First-principles data

When BaCa₂FGaO₄ (space group #140) is calculated with DD-PBE0, the calculated minimum direct band gap is 6.923 eV.

We ran r2SCAN on orthorhombic cadmium stannate and found that its calculated minimum direct band gap is 1.086 eV.

When CsHgN₃O₆ (space group #146) (ε_biax = -1.5% in the (0001) plane) is calculated with PBEsol+D3(BJ), the calculated minimum direct band gap is 2.072 eV.

When O₆Pb₂ScTa (space group #87) (at 6 gigapascals) is calculated with mBJ, the calculated minimum direct band gap is 3.548 eV.

We ran HSE06 on Hg₃MgS₂Se₂ (space group #160) and found that its calculated minimum direct band gap is 0.503 eV.

When HgMg₂S₃ (space group #156) (same cell size and shape as PbMg₂S₃) is calculated with PBEsol, the calculated minimum direct band gap is 0.656 eV.

When Ba₂O₆SeZn (space group #225) ([001] axis strained uniaxially by +2.4%) is calculated with HSEsol, the calculated minimum direct band gap is 1.037 eV.

When CaO₈SrY₄ (space group #38) is calculated with PBEsol, the calculated minimum direct band gap is 3.119 eV.

We ran PBEsol on Cu2HgTiS4 (space group I-42m) and found that its calculated minimum direct band gap is 0.478 eV.

We ran HSE06 on HgZn3Se3Te (space group P3m1) and found that its calculated minimum direct band gap is 0.243 eV.

We ran HSE06 on CdMg₂Te₃ (space group #139) and found that its calculated minimum direct band gap is 0.925 eV.

When CaCu2ZrS4 (space group I222) (at 3 GPa) is calculated with r2SCAN (remark: doubtful: the gap is so narrow that the bands may be crossed or inverted), the calculated minimum direct band gap is 0.697 eV.

When Mg₅S₄SnTe₂ (space group #156) (same cell size and shape as Mg₅ZnS₄Te₂) is calculated with HSE06, the calculated minimum direct band gap is 2.236 eV.

In experiments on unstrained ZnGa2Se4 (defective stannite, I-42m), the band gap is 2.44 eV (single crystal, 0 K, temperature-dependent optical absorption). When zinc gallium selenide (space group #227) (ε = -4.5% along [110], all other strain components zero) is calculated with r2SCAN, the calculated minimum direct band gap is 0.923 eV.

When Ag₂CuO₄P (space group #1) (ε = +1.6% along [001], all other strain components zero) is calculated with HSE06, the calculated minimum direct band gap is 2.265 eV and the directionally averaged hole effective mass (harmonic mean) is 2.527 m₀.

When MgMo5Se8 (space group F-43m) is calculated with B1WC, the calculated minimum direct band gap is 0.958 eV.